HSE06@PBE predicts that a (110) film of InAs (about 11 Å thick) has a computed band gap E_g of 1.04 eV.
PBE gives a Ta2WMo2(100) slab (space group C2/m) (thickness t = 13.1 Å) an electron work function of 3.99 eV.
PBE predicts that zirconium titanate (ZrTiO4) (space group Pmmm) has an E_form of -3.17 eV/atom. Measurements on ZrTiO4 (alloy, Pbcn) find a formation enthalpy of -2024 kJ/mol (298 K, oxide-melt solution calorimetry).
MACE-MPA-0 (machine-learned potential) gives the neutral Mn vacancy (V(Mn)) (next to 8 Mn) in trimanganese silicide (Mn3Si) (space group Fm-3m) (32-atom host supercell, Mn-rich regime) an energy of formation of 1.55 eV.
HSE06@PBE predicts that a two-dimensional (2D) nanosheet of BiSbSeTe2 (space group Pm) (2-layer) has a computed band gap E_g of 0.73 eV.
PBE predicts that BaSr (space group Pm-3m) has an average volume per atom of 58.8 Å3/atom.
HSE06@PBE predicts that a two-dimensional (2D) nanosheet of Pb4SO3 has an ionization potential (IP) of 5.06 eV.
PBEsol predicts that Na2TaNbO6 (space group P4/m) has a volumetric mass density of 5.816 g/cm3, an avg. NN distance r_NN of 2.081 Å, a lattice constant a of 5.479 Å, a lattice constant c of 3.954 Å, an average bond length from Ta to its 6 closest atoms of 1.980 Å and an average bond length from Nb to its 6 closest atoms of 1.975 Å.
PBEsol gives a GaAl(10-10) slab (space group R-3m) (thickness t = 6.7 Å) (remark: doubtful) a density of electronic states g(E) within roughly 0.2 eV on either side of the Fermi level of 0.343 states/eV per atom.
PW91 gives an InGaBi2(001) slab (space group P4_2/nmc) (thickness t = 9.9 Å) (remark: doubtful) a density of electronic states g(E) within roughly 0.2 eV on either side of the Fermi level of 0.363 states/eV per atom.
PBE gives the neutral Zr vacancy (V(Zr)) (site 1 of 2) in NbZr3O8 (space group Pmm2) (24-atom supercell, referenced to the pure elements) an energy of formation of 7.66 eV.
PBE predicts that an Al-on-Si substitution (Al(Si)) in ZrSiC2 (space group R3m) (1 out of 7) (remark: doubtful: it includes the strain energy of another functional's geometry) has a substitutional energy of 0.66 eV.